DFT results

Formula & Symmetry & System & Theory & Result & experiment \\
\hline
MgHg2Hf3Ti3Ag3 & No. 35 & +0.5% uniaxial strain along [010] & r2SCAN meta-GGA & longest distance from Mg to its first shell of neighbours 3.117 Å; mean transverse strain -0.192 % & - \\
CoNi3 & No. 187 & +0.5% biaxial strain in the (0001) plane & DFT-LDA & mean Fermi velocity 2.471 10⁵ m/s; spin polarisation near the Fermi level -76.14 %; largest spin moment on one atom 1.639 μB; energy relative to the unstrained cell 0.899 meV/atom; mean in-plane stress, positive in tension 2.490 GPa & unstrained CoNi3 (alloy, Fm-3m): ordered moment 1.9 μB (for Co, neutron diffuse scattering) \\
Pb4Zn2S3Te3 & No. 156 & at 3 GPa & r2SCAN meta-GGA & lattice constant a 4.205 Å; lattice constant c 24.95 Å; density 6.251 g/cm³; mean distance to the nearest neighbour 2.628 Å; mean distance from the Pb site to its 4 nearest neighbours 2.915 Å & - \\
Rb2CaZn2S4 & C2/m & - & r2SCAN meta-GGA & volume 25.0 Å³/atom & - \\